{"compound": "Pb2Bi2S5", "space_group": "P-3m1", "system": "P-3m1 order with 0% unlike pairs", "method": "DFT-LDA", "electronic DOS in a window of about ±0.4 eV centered on the Fermi energy [states/eV per atom]": 0.433}
{"compound": "CdZnS2", "space_group": "P3m1", "system": "+2% biaxial strain in the (0001) plane, other dimensions held", "method": "DFT-LDA", "calculated E_g (direct) [eV]": 1.398}
{"compound": "Ru2 Ta1 Zr1", "space_group": "P4/mmm, tetragonal", "system": "+2.4% uniaxial deformation along [100]", "method": "r²SCAN+D3(BJ)-ATM", "remark": "doubtful", "energy relative to the unstrained structure [meV atom⁻¹]": 6.348}
{"compound": "B2 Fe3 U1", "space_group": "P6/mmm, hexagonal", "system": "+1.5% biaxial strain parallel to (0001)", "method": "HSE", "atomic volume [Å^3/atom]": 10.4, "lab value": "unstrained B2 Fe3 U1 (P6/mmm): volume = 11.04 Å³/atom (diffraction)"}
{"compound": "C4H9NO4Se", "space_group": "Pc", "method": "HSE06+D3(BJ)", "remark": "doubtful", "m_e* [m_e]": 2.46}
{"compound": "F8 Ga2 Pd1", "space_group": "C2/m, monoclinic", "system": "at a pressure of 1 GPa", "method": "r²SCAN+rVV10", "calculated VBM–CBM gap [eV]": 0.70}
{"compound": "Ga3 In3 P1 Sb5", "space_group": "Pmm2, orthorhombic", "system": "-1.2% biaxial strain parallel to (001)", "method": "N12-SX", "electronic DOS in a window of about ±0.4 eV centered on the Fermi energy [states/eV per atom]": 0.319}
{"compound": "Co2 Mn1 Pt1", "space_group": "Pmmm, orthorhombic", "method": "DFT-LDA", "remark": "not the ground state; doubtful", "longitudinal wave speed c_L in a polycrystal [km/s]": 5.909, "transverse wave speed c_T in a polycrystalline solid [km/s]": 3.414, "elastic Debye temperature θ_D [K]": 505.4}